DFT results

We ran HSE06@PBE on tricadmium silicate (Cd3SiO5) in P4/nmm, no. 129 (+1% (001) biaxial strain) and found that its calculated smallest direct gap is 2.450 eV.

When aluminum nitride (AlN) in F-43m, no. 216 is calculated with GW (G0W0@PBEsol), the calculated smallest direct gap is 5.760 eV. When AlN (F-43m) is measured, the smallest direct gap is 5.93 eV (film, spectroscopic ellipsometry).

We ran GW (G0W0@PBE) on ZrTiPd2Sn2 in P-4m2 (at 2 GPa) and found that its calculated smallest direct gap is 0.598 eV.

We ran PBE0@PBE on MgCdS2O8 in Amm2 and found that its calculated smallest direct gap is 7.058 eV.

We ran HSE06@PBE on Ba3GeO4 in Pm-3m, no. 221 (remark: doubtful: differences from other cells or methods may come from unequal k-meshes, smearings or other settings) and found that its calculated smallest direct gap is 2.318 eV.

We ran GGA-PBEsol on low quartz (silica) and found that its calculated smallest direct gap is 5.991 eV. Experimentally, SiO2 (P42/mnm) has an optical gap of 8.75 eV (single crystal, 290 K, optical absorption threshold).

When WMoO4 in Cm, no. 8 is calculated with DFT-LDA, the calculated smallest direct gap is 1.338 eV.

We ran HSE06@PBE on MgBrI in P3m1, no. 156 (ε_[11-20] = +0.8%, uniaxial) and found that its calculated smallest direct gap is 4.164 eV.

We ran DFT-LDA on wurtzite indium phosphide in P6_3mc, no. 186 and found that its calculated smallest direct gap is 0.567 eV. When InP (P63mc) is measured, the band gap is 1.42 eV (nanostructure, 300 K, photoluminescence).

We ran GGA-PBE on Sr2HfZrO6 in Fm-3m, no. 225 (under 5 GPa pressure) and found that its calculated smallest direct gap is 3.689 eV.

When Al2AsSb in P3m1, no. 156 is calculated with r²SCAN, the calculated smallest direct gap is 0.751 eV.

When MgCdSn2O6 in R3, no. 146 is calculated with HSE06@PBE, the calculated smallest direct gap is 3.433 eV.

When ilmenite-type MgGeO3 in R-3 is calculated with HSE06@PBE, the calculated smallest direct gap is 6.151 eV. When MgGeO3 (Pbca) is measured, the optical gap is 5.68 eV (polycrystal, 295 K, diffuse reflectance).

When Ba2ZrTiO6 in Pmm2, no. 25 (+3% (001) biaxial strain) is calculated with DFT-LDA, the calculated smallest direct gap is 2.401 eV.

We ran RPBE on Cd2HfTiO6 in R3, no. 146 (-1% (0001) biaxial strain) and found that its calculated smallest direct gap is 2.768 eV.

We ran DFT-LDA on CdZnIn4O8 in F-43m, no. 216 and found that its calculated smallest direct gap is 1.075 eV.

When La3AgSiS7 in P6_3, no. 173 (ε_[0001] = -0.75%, uniaxial) is calculated with HSE, the calculated smallest direct gap is 2.969 eV.

When MgAl2HfO6 in P4/mmm, no. 123 is calculated with HSEsol, the calculated smallest direct gap is 4.564 eV.

When cubic CsO4Cl in F-43m, no. 216 (+3.6% (111) biaxial strain) is calculated with GGA-PBE, the calculated smallest direct gap is 5.232 eV.

We ran HSE06@PBE on Ge2SeTe in P21/m (+2.4% shear strain between [010] and [100]) and found that its calculated smallest direct gap is 0.510 eV.

We ran vdW-DF-cx on KNaBeF4 in P6_3, no. 173 and found that its calculated smallest direct gap is 6.462 eV.

When double perovskite Sr2AlSbO6 (under uniaxial strain of +2.25% in the [110] direction, other dimensions fixed) is calculated with LAK, the calculated smallest direct gap is 2.955 eV.

When CaH2GeO4 in I-42d, no. 122 (under 3 GPa pressure) is calculated with HSE06@PBE, the calculated smallest direct gap is 6.380 eV.

We ran HSE06+D3(BJ) on HgZn3Se2Te2 in P3m1 and found that its calculated smallest direct gap is 0.412 eV.